Computed values

At the DFT (r2SCAN) level, RuNb₃O₁₀ [I4/mmm] shows a crystallographic density D_x of 4.64 g cm⁻³, an energy above the lowest-energy combination of other phases of 55 meV/atom and an atomisation energy per atom of 6.23 eV/atom.
According to PBEsol+DMFT at 600 K with a fixed double counting, ordered TiGe₀.₂₅Si₁.₇₅ [I2₁2₁2₁] has a magnetic-ion character at the poorer band edge in DMFT, set to 0 if gapless or if a wide band determines the gap of 0.00 %.
According to r2SCAN+rVV10, Au₃SbSe₄ [P2/c] has a magnetization M of 0.0 Bohr magnetons per atom.
According to DFT (r2SCAN), La₄Mn₃AlSi₄B₁₂ [C222] has a bulk modulus of 123 GPa.
According to diffusion Monte Carlo on cohesion (with LDA's fixed nodes), ordered BeTe₀.₆Se₀.₄ [I4̄m2] has a DMC cohesive energy of 3.61 eV/atom.
At the DFT-PBEsol level, LaPaB8 [P42/mnm] shows a magnetization M of 0.0 Bohr magnetons per atom.
At the DFT (r2SCAN) level, Sr₄CoFeN₄ [Pnma] shows a maximum on-site magnetic moment of 1.97 Bohr magnetons, a magnetisation μ_0M of 0.00 T and an energy of the lowest non-ferromagnetic order relative to the ferromagnetic state of -250 meV per magnetic atom.
According to DFT (r2SCAN), Ga₂HfO₅ [Cmcm] has a magnetization M of 0.0 Bohr magnetons per atom.
According to DFT-PBEsol, MnTaN [P4/nmm] has an atomic volume of 11 Å³ per atom.
According to hybrid DFT (HSE06), Cs₄Ag₂VPS₈ [P1̄] has an atomic volume of 33 Å³ per atom.
According to derived from the RPA on the volume (on r2SCAN's orbitals), Th3IrH4O4 [P4/mmm] has a density (RPA) of 11.07 g cm⁻³.
According to DFT (r2SCAN), MgSe [I-43d] has a bulk modulus of 51 GPa. When MgSe (Fm-3m) is measured, the bulk modulus is 62.8 GPa (powder, energy-dispersive X-ray diffraction under pressure).
According to DFT (r2SCAN), Cu₃GaO₆ [C2/m] has an E_form of -0.8 eV/atom.
According to r2SCAN with spin-orbit coupling, GaSb [R-3m] has a r²SCAN bandgap E_g with SOC of 0.07 eV.
According to r2SCAN+rVV10, VSe₅ [C222₁] has an E_form of -0.3 eV/atom.
According to r2SCAN+rVV10, the (01-12) surface of LiBiSe2 [P3m1] has a surface energy σ of 0.4 J m-2.
At the DFT (r2SCAN) level, RuRe₂O₆ [Pbcn] (remark: the magnetic order is undecided) shows a magnetization M of 0.1 Bohr magnetons per atom.
At the hybrid DFT (HSE06) level, lithia (Li₂O) [P6₃/mmc] shows a theoretical E_g^dir of 7.21 eV.
At the r2SCAN+rVV10 level, NbRuS₄ [C2/c] shows a magnetization M of 0.0 Bohr magnetons per atom.
According to r2SCAN+rVV10, hafnium dinitrate oxide (HfO(NO₃)₂) [R3̄] has a crystallographic density D_x of 3.85 g cm⁻³, an energy above the lowest-energy combination of other phases of 39 meV/atom and an atomisation energy per atom of 4.91 eV/atom.
According to r2SCAN+rVV10, Nb2Ni3P4 [P21/m] has an E_form of -0.8 eV/atom.
According to r2SCAN+U, SnVO₄ [Cmmm] has a magnetization M of 0.2 Bohr magnetons per atom.
At the DFT (r2SCAN) level, Ti₉PbSi₂C₆ [P6₃/mcm] shows an atomic volume of 13 Å³ per atom.
At the r2SCAN+rVV10 level, the (010) surface of CsCuTe₃ [C2/c] shows a surface energy σ of 0.2 J m-2.
At the r2SCAN+rVV10 level, YNi₄PSe₄ [P3] (remark: the magnetic order is undecided) shows a magnetization M of 0.1 Bohr magnetons per atom.
At the r2SCAN+U level, RbFeO2 [P42/ncm] shows a maximum on-site magnetic moment of 3.67 Bohr magnetons, a magnetisation μ_0M of 0.00 T and an energy of the lowest non-ferromagnetic order relative to the ferromagnetic state of -311.5 meV per magnetic atom. Experimentally, RbFeO2 (Pbca) has an ordered moment of 3.925 μB (for Fe, neutron powder diffraction).
According to DFT (r2SCAN), InTaN [P-3m1] has a magnetization M of 0.0 Bohr magnetons per atom.
According to r2SCANh, GaAlO₃ [R3c] has an atomic volume of 9 Å³ per atom.
According to r2SCAN+rVV10, diboron triselenide (B₂Se₃) [Cmc2₁] (non-spin-polarized) has a crystallographic density D_x of 5.01 g cm⁻³ and an atomisation energy per atom of 4.27 eV/atom.
At the DFT (r2SCAN) level, Li2Y2FeS5 [P3m1] shows an atomic volume of 20 Å³ per atom.
According to r2SCAN+rVV10, PbWS₄ [I4₁/a] has an E_form of -0.5 eV/atom.
At the DFT (r2SCAN) level, MgAl₃GeN₅ [P2₁] shows an atomic volume of 11 Å³ per atom.